DFT results

formula; symmetry; system; method; volume [Å³ per atom]; expt.
TiW4; C2/m; -; EAM (force field); 16.2; -
ZnGeN2; P-6m2; at 1.5 GPa; PBE+D3(BJ); 12.4; ZnGeN2 (Pna21) at ambient pressure: volume = 11.40 Å³/atom (diffraction)
AlIn2Sc3N6; Cm, monoclinic; -; SevenNet-l3i5+D3(BJ) (machine-learned potential); 11.4; -
RbCdClI2; P4/mmm; at 4 GPa; MACE-MPA-0+D3(BJ) (machine-learned potential); 32.6; -
Co2Pd; P-3m1; -0.75% biaxial strain in the (0001) plane; MEAM (force field); 12.3; -
CoBiO3; Pnma, orthorhombic; -; PBE+U; 12.1; -
Sn2Au3Ni3; Pm, monoclinic; +1% biaxial strain in the (001) plane; MACE-MPA-0 (machine-learned potential); 16.4; -
Cu9EuSi4; I4/mcm, tetragonal; -; PBE+U; 13.8; -
B1 MgO; -; -; PBEsol; 9.4; volume = 9.34 Å³/atom (296 K, diffraction)
SnAuAg2; Pmm2, orthorhombic; -; RPBE; 20.6; -
ordered GaP0.875As0.125; Cm, monoclinic; -; GFN1-xTB (tight binding); 23.8; -
SnTe2; Fd-3m, cubic; +1.5% biaxial strain in the (001) plane; LDA; 29.9; -